[PBE] MgO2Sn (P3m1, trigonal): lowest optical phonon frequency at Γ (imaginary shown as negative) = 81.29 cm⁻¹
[CHGNet 0.3.0 (machine-learned potential)] ordered Hf0.5Ti0.5N (P-6m2, hexagonal), -2% biaxial strain in the (10-10) plane: total energy per atom referenced to zero strain = 11.37 meV atom⁻¹, mean biaxial stress (tension positive) = -8.825 GPa
[PBEsol] ordered Hf0.5Zr0.5O2 (R-3m, rhombohedral): atomic volume = 10.7 A^3/atom
[PBEsol] CCr4N3 (Pm-3m, cubic) (remark: not the ground state; doubtful): magnetization M = 0.73 Bohr magnetons per atom
[PBEsol] T-O4TaY: lowest optical phonon frequency at Γ (imaginary shown as negative) = 71.41 cm⁻¹, average high-frequency dielectric constant = 4.689, static refractive index n(0) averaged over directions = 2.165, birefringence (n_e − n_o) = -0.049
[r2SCAN] Li2BrCl (R-3m): atomic volume = 18.4 A^3/atom
[PET-OMat-S (machine-learned potential)] antifluorite Na2S, +0.8% biaxial strain in the (001) plane: atomic volume = 23.8 A^3/atom; vs experiment: unstrained Na2S (Fm-3m): volume 23.39 Å³/atom (diffraction)
[PBEsol] AlAsIn2Sb2 (P3m1, trigonal), at 2 GPa (remark: without LO-TO splitting): highest phonon wavenumber at q = 0 (without LO–TO splitting) = 355 cm⁻¹
[LDA] ordered Ga0.5Al0.5Sb (R3m, rhombohedral), -3% biaxial strain in the (0001) plane, other dimensions held: theoretical minimum direct band gap = 0.702 eV
[r²SCAN+rVV10] willemite-II N4Si3: theoretical energy gap = 4.70 eV; vs experiment: N4Si3 (amorphous): band gap 5.0 eV (approximate value)
[r2SCAN] ordered Sn0.5Ge0.5 (I-4m2, tetragonal): atomic volume = 28.9 A^3/atom
[PBEsol] B2BaO6Zr (R-3, rhombohedral), +1% biaxial strain in the (0001) plane: lattice parameter a = 5.221 Å, lattice parameter c = 16.57 Å, calculated density = 4.408 g/cm³, average nearest-neighbour interatomic distance = 1.592 Å, shortest bond length from O to its first coordination sphere = 1.379 Å, longest center-to-vertex distance in the O coordination polyhedron = 1.379 Å
[r²SCAN+D3(BJ)] trigonal Te, at 1.5 GPa: atomic volume = 32.0 A^3/atom; vs experiment: Te (P3221) at ambient pressure: volume 33.77 Å³/atom (diffraction)
[MACE-MPA-0 (machine-learned potential)] ReW (Pm-3m, cubic), at 16 GPa: atomic volume = 14.8 A^3/atom
[PBEsol] CaFe2O4 (Cmcm), +2% uniaxial strain along [001]: longest center-to-vertex distance in the O coordination polyhedron = 2.080 Å, mean ε_trans = -0.479 %
[AM05] Ni7Ru (Fm-3m, cubic) (remark: doubtful: it includes the strain energy of another functional's geometry): formation energy per atom = 0.08 eV per atom
[PBE] kagome LuMn6Sn6, no spin: atomic volume = 16.8 A^3/atom
[PET-MAD-S 1.6 (machine-learned potential)] zinc-blende AsGa (F-43m, cubic): K_0 = 63 GPa; vs experiment: bulk modulus 74.66 GPa (298 K, isothermal)
[PET-OMat-S+D3(BJ) (machine-learned potential)] ordered AlAs0.5Sb0.5 (R3m, rhombohedral), +1.5% shear strain between [1-100] and [0001]: lowest optical phonon frequency at Γ (imaginary shown as negative) = 53.05 cm⁻¹
[r2SCAN] NbO8Sc2Ta (P2, monoclinic), +2.25% shear strain between [010] and [100] (remark: doubtful): reciprocal of the direction-averaged inverse hole effective mass = 2.740 mₑ
[PBE] Ag3AuI4In4N4 (C2, monoclinic), +1.2% uniaxial strain along [010]: lattice parameter a = 7.754 Å, lattice parameter b = 13.15 Å, lattice parameter c = 7.940 Å, calculated density = 6.332 g/cm³, average nearest-neighbour interatomic distance = 2.336 Å, shortest bond length from Au to its first coordination sphere = 2.098 Å
[PET-OMat-S (machine-learned potential)] ordered W0.75Mo0.25O3 (P4mm, tetragonal), +2% biaxial strain in the (001) plane: total energy per atom referenced to zero strain = 16.51 meV atom⁻¹, mean biaxial stress (tension positive) = 9.371 GPa
[PBE+D3(BJ)] Ga2In2Se3Te (P3m1, trigonal), +1.5% biaxial strain in the (0001) plane: atomic volume = 28.8 A^3/atom
[Stillinger-Weber (force field)] CdSeTeZn (R3m, rhombohedral), +2.4% biaxial strain in the (10-10) plane (remark: without LO-TO splitting): highest phonon wavenumber at q = 0 (without LO–TO splitting) = 297 cm⁻¹